Calculated properties

- SnSi$_{7}$C$_{4}$Ge$_{4}$ [P3m1], Ga-on-Si substitution ($\mathrm{Ga_{Si}}$) (site 4 of 7), doped with 4.76% gallium: GGA-PBEsol density of states within about 0.4 eV of the Fermi level 0.123 states/eV per atom
- Mn$_{2}$P$_{2}$As$_{3}$Cl$_{3}$ [P31m], isolated sheet, 1L: GGA-PBE net magnetic moment 0.80 μB/atom
- NaGa4 [I4/mmm]: r²SCAN density of states within about 0.2 eV of the Fermi level 0.181 states/eV per atom
- orthorhombic NiGe [Pnma], Fe substituting for Ni, 25% Fe: GGA-PBEsol density of states within about 0.4 eV of the Fermi level 0.379 states/eV per atom, spin polarisation near the Fermi level -10.66 %, net spin moment of the cell 0.765 μB, largest spin moment on one atom 0.834 μB
- TaNbO5 [P21/m], (010) surface, 7.7 Å film: MACE-MPA-0+D3(BJ) (machine-learned potential) surface energy 0.80 J/m2
- vaesite (NiS$_{2}$), (001) slab, film 8.3 angstroms in thickness: LDA work function 5.16 eV
- MgZnO$_{2}$ (11-20) surface [P3m1], film 9.8 angstroms in thickness: LDA ionization energy 6.02 eV
- Ir3Te5Se [Cm]: r²SCAN volume 23.4 Å³/atom
- HfSn3O8 [Pmmm], V substituting for Sn (site 2 of 3), 1 in 6: r²SCAN lattice constant a 3.182 Å, lattice constant b 6.695 Å, lattice constant c 6.722 Å, mean distance from the doped site to its 6 nearest neighbours 1.970 Å, change in volume per atom -2.397 %
- MoSeS [Pm]: LDA energy of mixing from MoS2 and MoSe2 in the R3m structure 3.819 meV/atom
- Ge$_{2}$Si$_{5}$C (100) surface [I-4], film 13.2 angstroms in thickness: GGA-PBE ionization energy 4.85 eV
- AlIn7P6As2 [C2]: GGA-PBE mean electron effective mass 0.04 m_e
- anti-K2NiF4-type Ca$_{4}$P$_{2}$O (100) surface, film 9.0 angstroms in thickness: r²SCAN computed smallest direct gap 1.128 eV
- Co4GeSi3 [R3], neutral Ge vacancy, 32-atom cell, from the pure elements: LDA formation energy 2.25 eV
- Nb$_{2}$Se$_{3}$Te [P3m1], neutral Se vacancy ($\mathrm{V_{Se}}$) (site 1 of 3), 24-atom simulation cell, +1% equibiaxial strain parallel to (0001): optB88-vdW (remark: doubtful) density of states within about 0.4 eV of the Fermi level 0.578 states/eV per atom
- Sr2ZrTiO6 [I4/m], neutral Ti-on-Sr antisite, 30-atom cell: GGA-PBE net spin moment of the cell 1.955 μB, largest spin moment on one atom 0.903 μB
- Ge3Si3N8 [Cc]: PBE+D3(BJ) (remark: doubtful: it includes the strain energy of another functional's geometry) formation energy -0.63 eV/atom
- B2 HfCo (110) surface [Pm-3m], film 8.8 angstroms in thickness: GGA-PBEsol (remark: not the ground state) work function 4.03 eV
- Pb2SSe [P4/nmm], (100) surface, 4.3 Å film: GGA-PBEsol ionization energy 4.85 eV
- HfSn$_{2}$S$_{5}$Se [Cm], isolated sheet, 2 ML: rev-vdW-DF2 (remark: doubtful) electron affinity 5.91 eV
- AlP, (110)-oriented slab, around 10 angstroms thick, outermost phosphorus swapped out for antimony: GGA-PBE density of states within about 0.2 eV of the Fermi level 0.091 states/eV per atom
- LiCoF$_{4}$ (010) surface [P2$_{1}$/c], film 4.8 angstroms in thickness: GGA-PBE (remark: not the ground state) ionization energy 7.81 eV
- Mn$_{2}$SiGe (100) surface [P2$_{1}$], film 9.2 angstroms in thickness: r²SCAN (remark: doubtful: it includes the strain energy of another functional's geometry) surface energy 1.35 J/m2
- B2 RhAl: GGA-PBE formation energy -1.05 eV/atom; vs experiment: formation enthalpy = -212.7 kJ/mol (powder, direct synthesis calorimetry)